Calculated properties

r²SCAN+D4 gives Cd₅Zn₃S₄Se₄ in #8 (remark: doubtful: it includes the strain energy of another functional's geometry) a heat of formation of -0.79 eV atom⁻¹. r2SCAN gives the neutral B vacancy in TaB in #225 (calculated in a cell of 32 atoms) an electronic density of states near the Fermi level (within about 0.4 eV) of 0.230 states/eV per atom. LDA gives CsCl in #65 (with -3% equibiaxial strain applied parallel to (110)) a unit-cell parameter a of 5.453 Å, a unit cell dimension b of 5.741 Å and a c of 3.856 Å. PBEsol gives LiCaMg₂ in #123 (remark: doubtful: it includes the strain energy of another functional's geometry) a heat of formation of -0.06 eV atom⁻¹. rVV10 predicts that a 2D form of ZnWO₄ in #15 (number of layers: 3) has an average nearest-neighbor distance ⟨dNN⟩ of 1.868 Å, a thickness between the outermost atoms of 17.21 Å and an average interlayer spacing of 6.360 Å. r2SCAN predicts that CsCd₄As₃ in #166 has an average volume per atom of 28.3 Å3/atom. Experimentally, CsCd4As3 (P4/mmm) has a volume of 27.29 Å³/atom (200 K, diffraction). r2SCAN predicts that the (11-20) surface of Ga2AlP2As in P3m1 (3.9 Å film) has an E_vac − E_CBM of 3.68 eV. LDA predicts that a (10-10) film of NbN (about 8 Å thick, with Zr for the outermost Nb) has a vacuum work function of 3.03 eV. PBE predicts that the (101) surface of Ta2Si in I4/mcm (5.9 Å film) has an electronic density of states near the Fermi level (within about 0.2 eV) of 0.903 states/eV per atom. HSEsol predicts that Ge2Sb2Se2TeS2 in Cm (remark: doubtful: it includes the strain energy of another functional's geometry) has a mixing energy relative to Ge₂Sb₂Se₂Te₃ and Ge₂Sb₂Se₂S₃ in the Cm structure of 29.32 meV per atom. LDA gives the SrPd₂As₂(100) surface in #139 (d_slab = 4.4 Å) (remark: doubtful: it includes the strain energy of another functional's geometry) an E_surf of 0.89 J/m^2. r²SCANh predicts that a neutral S-on-Sb antisite in Bi2Sb2STe5 in P-1 (30-atom cell) (remark: doubtful: the step to a band edge, which was taken from another method's bands, may not hold here) has a computed widest gap in the density of states around EF of 0.219 eV and a computed occupied-unoccupied gap of 0.141 eV.